First-principles data

crystal, symmetry, system, functional, remark, result, lab value
orthorhombic lead cadmium tin sulfide PbCd2SnS4, Pmmm, -, LDA (VWN), -, density of states within about 0.2 eV of the Fermi level 0.168 states/eV per atom, -
hexagonal LaSi4C4, P-6m2, -, PBEsol+D3(BJ), -, density of states within about 0.2 eV of the Fermi level 0.365 states/eV per atom, -
Co3Ni, P63/mmc, at 8 GPa, r²SCAN, -, density of states within about 0.2 eV of the Fermi level 0.501 states/eV per atom; spin polarisation near the Fermi level -51.16 %; largest spin moment on one atom 1.809 μB, -
cubic Np-Al compound NpAl3, Pm-3m, +1.5% uniaxial deformation along [110], LDA+SOC, not the ground state, "density of states within about 0.2 eV of the Fermi level 1.433 states/eV per atom; largest spin moment on one atom 2.884 μB; largest orbital moment on one atom, in size 3.011 μB", "unstrained NpAl3 (AuCu3 type, Pm-3m): ordered moment = 1.2 μB (for Np, neutron diffraction or Mössbauer)"
orthorhombic iron nickel boride FeNiB2, Imma, -, r2SCAN+rVV10, -, density of states within about 0.2 eV of the Fermi level 0.340 states/eV per atom; spin polarisation near the Fermi level -32.57 %; largest spin moment on one atom 1.148 μB, -
monoclinic V3Te2Se4, Cm, "uniaxial ε_[010] = +2%, ε⊥ = 0", TASK, -, density of states within about 0.2 eV of the Fermi level 0.443 states/eV per atom, -
Cs2KAgF6, Fm-3m, -, MS-B86bl, "doubtful: the average over energy may be far from the value at the Fermi level itself, and can even change the other way", density of states within about 0.2 eV of the Fermi level 1.078 states/eV per atom, -
trigonal Mg-Y-Tl compound Mg2Y3Tl, P-3m1, -, HSE06, -, density of states within about 0.2 eV of the Fermi level 0.544 states/eV per atom, -
monoclinic Co-Pt-Cu compound Co3PtCu4, P2/m, -, OFR2, -, density of states within about 0.2 eV of the Fermi level 0.841 states/eV per atom; spin polarisation near the Fermi level -59.76 %; largest spin moment on one atom 1.820 μB, -
monoclinic Ag-Cu-In compound Ag4CuIn3, P2/m, -, WC, -, density of states within about 0.2 eV of the Fermi level 0.262 states/eV per atom, -
tetragonal Mn-Co-Ga compound MnCo5Ga2, I4/mmm, -, PBEsol, -, density of states within about 0.2 eV of the Fermi level 0.808 states/eV per atom; spin polarisation near the Fermi level -37.44 %; largest spin moment on one atom 2.722 μB, -
InSb3Se2Te4, Imm2, -, PBEsol, -, density of states within about 0.2 eV of the Fermi level 0.509 states/eV per atom, -
orthorhombic titanium molybdenum silicide Ti3MoSi4, Pmmm, -, PBEsol, -, density of states within about 0.2 eV of the Fermi level 0.605 states/eV per atom, -
tetragonal EuZnSbF, P4/nmm, +2.25% [001]/[100] shear strain, PBEsol, -, density of states within about 0.2 eV of the Fermi level 2.172 states/eV per atom; spin polarisation near the Fermi level 98.67 %; largest spin moment on one atom 6.614 μB; energy relative to the unstrained cell 0.597 meV/atom; shear stress 0.451 GPa, -
tetragonal Nb-Au compound Nb8Au, I4/mmm, "biaxial ε∥ = -2%, (001) plane", HSE12s, -, "density of states within about 0.2 eV of the Fermi level 0.736 states/eV per atom; energy relative to the unstrained cell 12.27 meV/atom; mean in-plane stress, positive in tension -5.641 GPa", -
tetragonal neptunium sulfide NpS2, P4/nmm, -, LDA, -, density of states within about 0.2 eV of the Fermi level 1.960 states/eV per atom; spin polarisation near the Fermi level 83.75 %; largest spin moment on one atom 3.186 μB, -
alpha-Sr2VO4, I4/mmm, -0.5% biaxial strain in the (100) plane, OFR2, -, density of states within about 0.2 eV of the Fermi level 0.317 states/eV per atom; spin polarisation near the Fermi level 85.04 %; largest spin moment on one atom 0.847 μB, -
monoclinic Hf-Co-Al compound Hf2CoAl4, Cm, -, LDA, -, density of states within about 0.2 eV of the Fermi level 0.648 states/eV per atom, -
cubic Cu-Ir compound CuIr7, Fm-3m, "biaxial ε∥ = -2%, (001) plane", HISS+SOC, "doubtful: the average over energy may be far from the value at the Fermi level itself, and can even change the other way", density of states within about 0.2 eV of the Fermi level 0.633 states/eV per atom, -
trigonal Co-Ni compound CoNi, P-3m1, -, r²SCAN, -, density of states within about 0.2 eV of the Fermi level 0.772 states/eV per atom; mean Fermi velocity 3.791 10⁵ m/s; spin polarisation near the Fermi level -66.07 %; largest spin moment on one atom 1.834 μB, "CoNi (Fm-3m): ordered moment = 1.8 μB (for Co, neutron diffraction)"
HfPdCu, I4mm, -, BEEF-vdW, -, density of states within about 0.2 eV of the Fermi level 0.423 states/eV per atom; mean Fermi velocity 4.779 10⁵ m/s, -
tetragonal tantalum palladium silicide TaPd5Si, P4/mmm, -, r²SCAN, -, density of states within about 0.2 eV of the Fermi level 0.685 states/eV per atom; shear modulus (Hill average) 55.50 GPa; Young's modulus (Hill average) 152.6 GPa; elastic constant C11 254.9 GPa; elastic constant C12 195.4 GPa; elastic constant C13 158.8 GPa, -
monoclinic iron manganese telluride FeMn2Te4, C2/m, -, PBEsol, -, density of states within about 0.2 eV of the Fermi level 0.725 states/eV per atom; spin polarisation near the Fermi level -18.68 %; largest spin moment on one atom 3.161 μB, -
Cs2CuCl3Br, I4mm, -, LDA, -, density of states within about 0.2 eV of the Fermi level 0.500 states/eV per atom, -
Mn2SeTe, Pmmn, on the lattice of Cd2SeTe, BLYP, -, density of states within about 0.2 eV of the Fermi level 0.344 states/eV per atom; spin polarisation near the Fermi level -25.15 %; largest spin moment on one atom 4.697 μB, -
hexagonal molybdenum nickel gallium carbide Mo4NiGaC2, P-6m2, constrained to the V4NiGaC2 lattice, rSCAN, -, density of states within about 0.2 eV of the Fermi level 0.811 states/eV per atom, -
La4IrSeS2, P2/m, -, v2-sregTM, -, density of states within about 0.2 eV of the Fermi level 0.730 states/eV per atom, -
tetragonal Sr-Pt-Li-Sn compound Sr2Pt3LiSn4, P-4m2, constrained to the Sr2Pt3CuSn4 lattice, r²SCAN, doubtful, density of states within about 0.2 eV of the Fermi level 0.423 states/eV per atom, -
Co4PdRu3, P-6m2, -, PBEsol+SOC, not the ground state, "density of states within about 0.2 eV of the Fermi level 1.227 states/eV per atom; largest spin moment on one atom 1.502 μB; largest orbital moment on one atom, in size 0.075 μB", -
La2Sc4As2S, Cm, -1.6% biaxial strain in the (001) plane, r²SCAN, "doubtful: the average over energy may be far from the value at the Fermi level itself, and can even change the other way", density of states within about 0.2 eV of the Fermi level 0.846 states/eV per atom, -
hexagonal titanium digermanide, P6_222, -, r²SCAN, -, density of states within about 0.2 eV of the Fermi level 0.431 states/eV per atom, -
orthorhombic iron monoboride, Cmcm, "uniaxial ε_[010] = +1.5%, ε⊥ = 0", PBEsol, -, density of states within about 0.2 eV of the Fermi level 0.820 states/eV per atom; mean Fermi velocity 2.538 10⁵ m/s; spin polarisation near the Fermi level -50.10 %; largest spin moment on one atom 1.245 μB; magnetocrystalline anisotropy (positive for an easy axis) 0.031 meV/atom; magnetocrystalline anisotropy per volume (positive for an easy axis) 0.626 MJ/m³, "unstrained FeB (Pnma): ordered moment = 1.1 μB (for Fe, 4 K, magnetisation), magnetic anisotropy constant = 0.4 MJ/m³ (an effective constant for the orthorhombic crystal, at room temperature)"